First-principles data

Calculations on intermetallic Mg₂ZrSn (space group Fm3̄m) with r²SCAN yield a principal plasma energy ratio ħω_p,mid/ħω_p,max of 1, a flat-surface solar absorptance of 32 %, a visible light transmittance of a film 10 nm thick of 30 %, a localised surface plasmon Q factor (−ε1/ε2) for 633 nm light of 0.92, a 633 nm reflectivity of 71 % and a reflectance contrast between polarisations at 633 nm of 0 points.
Calculations on O1-CoO2 (space group P-3m1) with r2SCAN+U+rVV10 yield a heat of formation of -0.81 eV/atom.
Calculations on rhombohedral GaF₃ with an optimally tuned hybrid (PBE-based, with a spin-orbit correction) yield an excess of the minimum direct energy gap over Eg as predicted by the optimally tuned hybrid of 0.03 eV.
Calculations on Sb₄As₃ (space group R3̄m) with r2SCAN+rVV10 yield a V/N of 26.7 Å^3/atom.
With r²SCAN, we obtain for hafnium indium carbide (Hf₃InC) (space group Pm3̄m) a computed band-gap energy of 0.00 eV.
With r²SCAN, we obtain for a (001) slab of strontium terbium oxide (SrTb₂O₄) (space group Pnma) an E_surf of 0.98 J/m^2.
With r2SCAN+D4, with independent particles, we obtain for pilsenite (Bi₄Te₃) (space group R3̄m) a film extinction coefficient at 193 nm of 1.10 and a n_film(193 nm) of 1.18.
With r²SCAN, we obtain for FeCrTeO₆ (space group P4₂nm) a heat of formation of -1.66 eV/atom.
With HSE, we obtain for calcium zinc oxide (Ca₅ZnO₆) (space group C2/m) a computed direct gap Eg^dir of 5.15 eV.
With r²SCAN, we obtain for NiAs-type MnSb (space group P6₃/mmc) a V/N of 21.6 Å^3/atom. In experiments on it, the volume is 21.42 Å³/atom (diffraction).
With r²SCAN, we obtain for thortveitite-type Ca₂As₂O₇ a heat of formation of -2.26 eV/atom.
With Boltzmann equation in PET-OMat, on a structure that the potential relaxed and DFT didn't, we obtain for ZnGa2O4 (space group Fd-3m) (temperature: 300) an average lattice thermal conductivity at room temperature from the Boltzmann transport equation with a machine-learned potential of 18.47 W m⁻¹ K⁻¹, a phonon thermal conductivity in the direction of highest conductivity at room temperature from Boltzmann transport calculations with an ML potential of 18.47 W m⁻¹ K⁻¹, a phonon thermal conductivity κph in the direction where it is lowest, from the Boltzmann equation with an ML potential at room temperature of 18.47 W m⁻¹ K⁻¹, a MLIP-based Boltzmann-transport lattice thermal conductivity anisotropy (highest/lowest direction) at room temperature of 1.00, a direction-averaged LTC in the isotopically pure limit at room temperature (MLP-based phonon BTE) of 18.73 W m⁻¹ K⁻¹ and a phonon ⟨Γ/ω⟩ at room temperature (MLIP, BTE) of 1.75 %. Experimentally, ZnGa2O4 (Fd-3m) has a thermal conductivity of 22.1 W/(m K) (spinel, single crystal, 298 K).
With r²SCAN, we obtain for CaCu5Ga7 (space group Imm2) a heat of formation of -0.22 eV/atom.
Calculations on AgCuZnSnSe₄ (space group I4̄) with Boltzmann equation in r2SCAN+rVV10 yield a fractional contribution of intermode tunnelling to κph at room temperature from the phonon Boltzmann equation in r2SCAN of 5.92 %, an anisotropy factor κ_lat(max)/κ_lat(min) at room temperature from the BTE with the r2SCAN meta-GGA of 1.03, a r2SCAN BTE phonon thermal conductivity κph in the direction of poorest heat conduction at room temperature of 1.84 W m⁻¹ K⁻¹, a mean phonon Γ/ω (r2SCAN+vdW, 300 K) of 4.6 % and a Tr(κL)/3 at room temperature from DFT (r2SCAN) and the Boltzmann transport equation of 1.88 W m⁻¹ K⁻¹.
With Boltzmann equation in r2SCAN, with N's mass set to 56, we obtain for hafnium indium nitride (Hf₂InN) (space group P6₃/mmc) (temperature: 300, mass of: N, mass: 56.0) (remark: without scattering by electrons; metallic, and in good metals electrons carry most of the heat; the lattice part leaves out scattering by electrons, so may be too high) a r2SCAN Boltzmann-transport lattice thermal conductivity κ_lat at room temperature, averaged over x, y and z, with the mass of one element artificially changed of 13.69 W m⁻¹ K⁻¹, a largest eigenvalue of κ_lat (r2SCAN, phonon BTE, T = 300 K, one element's mass altered) of 16.19 W m⁻¹ K⁻¹, a lowest directional κL at room temperature (r2SCAN, phonon BTE, mass of one element altered) of 8.68 W m⁻¹ K⁻¹, a κL,max/κL,min at room temperature (r²SCAN, BTE, mass of one element modified) of 1.87, a κ_lat (avg., isotopically pure, 300 K, r2SCAN-BTE, mass of one element modified) of 13.89 W m⁻¹ K⁻¹ and a r2SCAN phonon thermal conductivity in the a direction at room temperature from Boltzmann transport theory with one element's mass artificially altered of 16.19 W m⁻¹ K⁻¹.
Calculations on lanthanum gallium telluride (LaGaTe₂) (space group Cmcm) (temperature: 300) with Boltzmann equation in r2SCAN+rVV10 yield an average phonon linewidth-to-frequency ratio at room temperature from the Boltzmann transport equation with r2SCAN of 1.16 % and a fractional contribution of intermode tunnelling to κph at room temperature from the phonon Boltzmann equation in r2SCAN of 2.25 %.